DFT results

Q: What does r2SCAN+rVV10 give for K6FeSb5S12 (C2)?
A: The bulk modulus B0 is 20 GPa.

Task: estimate the PBEsol result for interstitial H in Pt2In3Pb (Pn-3m).
Answer: Eb of one added H atom -0.45 eV, effective volume of one added hydrogen atom 4.5 Å³ and change in the cell's net magnetic moment due to a single hydrogen interstitial 0.00 μB

Q: What does HSE06 give for K3Sr2Ca2Bi3F20 (Cmmm)?
A: The calculated minimum vertical gap between the valence and conduction bands is 6.08 eV.

Q: What does vdW-DF-cx give for TiTe3 (P2_1/m)?
A: The ΔEf is -0.53 eV/atom.

Q: What does r²SCAN give for the (102) surface of AcNi2As2 (I4/mmm) (no spin)?
A: The electron work function is 3.91 eV.

Task: estimate the r²SCAN result for Ge2Sb (C2/m).
Answer: magnetization M 0.00 μB per atom

Q: What does r²SCAN give for TaMoC2 (P63/mmc)?
A: The bulk modulus B0 is 335 GPa.

Q: What does HSE06 give for Rb2SbH (I4mm)?
A: The calculated band-gap energy is 1.76 eV.

Task: estimate the r²SCAN result for ScCuSi (Pnma).
Answer: bulk modulus B0 121 GPa

Task: estimate the r²SCAN result for La3AuN (Pnma).
Answer: ρ_calc 8.11 g/cc, E_compound − E_competing phases -34 meV per atom, atomization energy per atom 5.03 eV/atom and N(EF) 0.56 per eV per atom

Q: What does r²SCAN give for the (110) surface of HfSi2O6 (C2/c)?
A: The ionisation energy is 7.21 eV.

Measurements on La2TeO6 (P212121) find an optical gap of 4.3 eV (roughly, at an unstated temperature, from a diffuse-reflectance Tauc plot, on a powder).
Q: What does HSE06 give for La2TeO6 (P2_1)?
A: The calculated minimum vertical gap between the valence and conduction bands is 5.03 eV and the calculated Eg (with SOC) is 5.04 eV.

Q: What does r²SCAN give for Ac2GaAlO6 (P4/mmm)?
A: The ΔEf is -3.28 eV/atom.

Q: What does r²SCAN give for Ca2Pd5O12 (P-1)?
A: The ρ_calc is 5.37 g/cc, the E_compound − E_competing phases is 54 meV per atom and the atomization energy per atom is 4.17 eV/atom.

Task: estimate the r2SCAN+D4 result for the (001) surface of Hf3SeS (P4/nmm).
Answer: surface energy σ 0.18 J m⁻²

Q: What does HSE06 with spin-orbit coupling where it matters, at 300 K give for SrGa12O19 (P63mc)?
A: The HSE06 electron DOS mass is 0.29 m0.

Task: estimate the r²SCAN result for CoTi2Se4 (C2/m).
Answer: mean atomic volume 19.0 A^3/atom

Q: What does r²SCAN give for the (0001) surface of LiNi5Sn3 (P3m1) (remark: on the Ni side of (0001), C next to Ni, O to Ni and Sn)?
A: The dissociation barrier of adsorbed CO2 (r2SCAN) is 1.41 eV, the r2SCAN CO2(g) dissociative chemisorption barrier is 1.32 eV, the r2SCAN energy of CO2 fragments coadsorbed on neighboring sites is 0.56 eV and the CO2 dissociation TS energy (r2SCAN) is 1.32 eV.

Task: estimate the the study of doping limits (r2SCAN, against HSE06's band edges) result for K2CuGaS3 (C2/m).
Answer: n-type doping limit below the CBM 1.84 eV

Q: What does r²SCAN give for Ta9O21(AsO4) (I-4)?
A: The bulk modulus B0 is 190 GPa.

Q: What does HSE06 give for (H3O)8NiSn3(Cl2)Cl22·32H2O (P1)?
A: The calculated Eg (with SOC) is 2.85 eV.

Task: estimate the HSE06 result for Cu3Ga3Al2(NH3)2Se9 (C2).
Answer: calculated band-gap energy 1.11 eV

Q: What does RPBE give for the (11-20) surface of Mn3Ru6Sn2Sb (P-3m1)?
A: The nitrogen adsorption energy calculated with the RPBE functional is -0.61 eV, the oxygen adsorption energy calculated with the RPBE functional is -0.15 eV and the ΔE_N* − ΔE_O* (RPBE) is -0.46 eV.

As measured, ZnSc2Se4 (Fd-3m) has a band gap of 1.35 eV (powder, diffuse reflectance).
Q: What does r²SCAN give for ZnSc2Se4 spinel?
A: The calculated minimum vertical gap between the valence and conduction bands is 0.52 eV.

Q: What does r²SCAN give for Mg5Zn3O8 (P4/mmm)?
A: The ρ_calc is 4.89 g/cc, the E_compound − E_competing phases is 35 meV per atom and the atomization energy per atom is 4.67 eV/atom.

Task: estimate the HSE06 result for Ca7BeNb8F48 (P1).
Answer: mean atomic volume 18.9 A^3/atom

Q: What does RPBE give for the (110) surface of B2 MgAg (Pm-3m)?
A: The chlorine adsorption energy calculated with the RPBE functional is -1.45 eV, the ΔE_OH* (RPBE) is -0.95 eV and the ΔE(*Cl) − ΔE(*OH) (GGA-RPBE) is -0.49 eV.

Task: estimate the r2SCAN+rVV10 result for the (114) surface of CdZn2Sn3N6 (I-4) (remark: may be polar).
Answer: surface energy σ 2.10 J m⁻²

Q: What does r²SCAN give for Cr3Fe (P4/mmm)?
A: The ΔEf is 0.24 eV/atom.

Q: What does r²SCAN give for the (110) surface of RbTl3Cr2V2Cl12 (Pm)?
A: The surface energy σ is 0.09 J m⁻².

Q: What does HSE06+D3 give for chalcopyrite BeSiSb2?
A: The calculated minimum vertical gap between the valence and conduction bands is 1.24 eV, the calculated Eg (with SOC) is 0.63 eV, the ρ_calc is 5.01 g/cc and the E_compound − E_competing phases is 62 meV per atom.

Task: estimate the the study of adsorption in HSE06+D4 (starting from r2SCAN's structures) result for the (001) surface of Bi8Cu7S15 (Pm).
Answer: ΔE_H* (HSE06+D4) 0.05 eV, ΔE_S* (HSE06+D4) 0.81 eV and E_ads(H) − E_ads(S) (HSE06+D4) -0.76 eV